| Crystal | Space group | System | observed | Theory | Calculated bandgap energy [eV] |
|---|---|---|---|---|---|
| HfCo6Ge6 | No. 191 | +1.2% biaxial strain parallel to (0001) | - | DFT-PBE | 0.00 |
| Mg2CdO3 | No. 12 | - | - | HSE06@PBE | 3.52 |
| Pd2GeSi | No. 11 | +2.25% axial strain along [010] at fixed cross-section | - | LAK | 0.00 |
| GeGa2Sb2S7 | No. 156 | - | - | DFT-PBE | 0.48 |
| K6TaNbSe16 | No. 5 | (001)-plane biaxial strain: +2%, cell clamped out of plane | - | HSE06@PBE | 1.65 |
| SnSi4C5 | No. 156 | - | - | DFT-PBE | 1.00 |
| PtPdSi2 | Pmn21 | - | - | DFT (LDA) | 0.00 |
| SnWS3Se | No. 156 | -1% biaxial strain parallel to (0001) | - | rVV10 | 0.00 |
| TiO2 | No. 137 | P = 4 GPa | TiO2 (phase not stated) at ambient pressure: band gap 3.1 eV (approximate) | DFT-HSE06 | 3.97 |
| ZrTiCu2 | No. 8 | +1% axial strain along [001] at fixed cross-section | - | DFT (LDA) | 0.00 |
| B2 CoFe | No. 221 | - | CoFe (phase not stated): band gap 0 eV (metallic, no gap) | DFT (LDA) | 0.00 |
| YGdCuO4 | No. 63 | cell parameters taken from LaGdCuO4 | - | DFT-PBEsol | 0.00 |
| GaAs | No. 194 | P = 1.5 GPa | GaAs (phase not stated) at ambient pressure: band gap 1.43 eV (near room temperature) | rev-vdW-DF2 | 0.00 |
| ZrI4 | No. 215 | +1% biaxial strain parallel to (001) | - | PBE0@PBE | 4.39 |
| GaAl3O6 | No. 146 | - | GaAl3O6 (alloy, R-3c): band gap 7.88 eV (film, XPS energy-loss onset) | DFT-PBE | 5.22 |
| Ti4O5 | I4/m | at 3 GPa | - | WC | 0.00 |
| La2ScAlS6 | No. 123 | - | - | DFT-PBEsol | 0.92 |
| Ca2PbSn5 | Pmmm | +1.5% shear strain between [100] and [001] | - | DFT-PBEsol | 0.00 |
| LiBiZr2O6 | P4/mmm | - | - | DFT-r2SCAN | 2.33 |
| ZrSi5N8 | No. 82 | -0.75% biaxial strain parallel to (001) | - | GFN1-xTB (tight binding) | 1.84 |
| ZrSSe | - | 2D sheet | - | DFT-HSE06 | 1.32 |
| TiTaB2 | R-3m | - | - | LDA (VWN) | 0.00 |
| CaCdAsBr | No. 25 | P = 1 GPa | - | DFT (LDA) | 0.96 |
| Al4P3As | Amm2 | +2% biaxial strain in the (001) plane | - | HSE06@PBE | 2.00 |
| Hf3TiS8 | No. 164 | - | - | LDA (VWN) | 0.35 |
| CaTiO3 | No. 160 | - | CaTiO3 (Pnma): band gap 3.62 eV | GW (G₀W₀@PBE) | 4.07 |
| HfZrGe4Si2O16 | No. 12 | -0.75% biaxial strain parallel to (001) | - | HSE06@PBE | 3.72 |
| Li2TeO3 | No. 9 | - | - | HSE06@PBE | 3.83 |
| MoMnP2Br2 | No. 187 | cell parameters taken from MoReP2Br2 | - | PBE+D3(BJ) | 0.00 |
| cubic SrTiO3 | Pm-3m | at 12 GPa | SrTiO3 (Pm-3m) at ambient pressure: band gap 3.2 eV (powder, photoelectrochemical photocurrent spectrum) | HSE03 | 3.07 |
| CdSnSe2 | No. 187 | cell parameters taken from CdSnS2 | - | DFT-HSE06 | 0.00 |
| Hf4AlGa | No. 124 | - | - | LDA (VWN) | 0.00 |